Simulation summary

compound, space group, case, functional, remark, result, experimental value
zinc-blende AlAs, F-43m, -, GFN1-xTB (tight binding), -, atomic volume 21.7 A^3/atom, volume 22.67 Å³/atom (diffraction)
(10-11) Ba2P surface, "R-3m, rhombohedral", film thickness 11.7 Å, GGA-PBEsol, -, DOS near EF (about ±0.2 eV) 0.556 states/eV per atom, -
ordered Ge0.3Si0.7, "Imm2, orthorhombic", -, PET-OMAD-S (machine-learned potential), -, atomic volume 20.7 A^3/atom, -
VSSe, "P3m1, trigonal", "isolated sheet, 1 layer thick", PBE+D3(BJ), doubtful, mean nearest-neighbour (NN) spacing 2.387 Å; thickness excluding van der Waals radii 3.067 Å; cell length a 3.219 Å, -
ordered Mg0.75Zn0.25O, "Pm-3m, cubic", "neutral O monovacancy (V_O) (next to 6 Mg), 32-atom host supercell", GGA-PBE, -, mean radial shift ⟨Δr⟩ of the defect's first neighbours (negative if inward) 0.020 Å; maximum displacement of a host atom from its unrelaxed position 0.020 Å, -
ordered AlAs0.75P0.25, "P-43m, cubic", -, PET-MAD-S 1.6 (machine-learned potential), -, atomic volume 22.3 A^3/atom, -
CaZrBi2, R-3m, "(11-20) surface, 4.3 Å film", GGA-PBE, -, ionization energy 4.32 eV, -
(001) FeSi-type AuBe surface, -, film thickness 11.6 Å, GGA-PBE, -, E_vac − EF 4.16 eV, -
In2S3, "P6_1, hexagonal", -, GGA-PBEsol, -, formation energy -0.56 eV atom⁻¹, In2S3 (I41/amd): formation enthalpy -82.8 kcal/mol (Knudsen mass spectrometry)
MgSiO3, "Imm2, orthorhombic", "Al incorporated on the Si sublattice (Al_Si) (site 1 of 2), Al doping level: 16.7%", MS2, doubtful, total spin magnetic moment of the cell 1 Bohr magnetons, -
VSnSe4, P2/m, "sheet, 2 layers", PBE+D3(BJ), -, E_vac − EF 5.43 eV, -
(110) LiCuH2 surface, "I-42d, tetragonal", film thickness 9.0 Å, PBE+D3(BJ), -, ionization energy 4.21 eV, -
SnGeSeTe, Pm, "sheet, 2 layers", r2SCAN+rVV10, doubtful, electron affinity 3.34 eV, -
ordered AlSb0.25As0.75, "P-43m, cubic", "neutral Sb monovacancy (V_Sb), 32-atom simulation cell, with respect to the elemental phases", r²SCAN, doubtful: it includes the strain energy of another functional's geometry, formation enthalpy 4.22 eV, -
stishovite (SiO2), -, "Ge incorporated on the Si sublattice (Ge_Si), 1 out of 8", r2SCAN+D3(BJ), doubtful: it includes the strain energy of another functional's geometry, ΔE_sub 3.55 eV, -
Sr2Ca2Al6O13, Fmm2, -, GGA-PBEsol, -, mixing enthalpy with respect to I-43m Ca4Al6O13 and I-43m Sr4Al6O13 3.656 meV/atom, -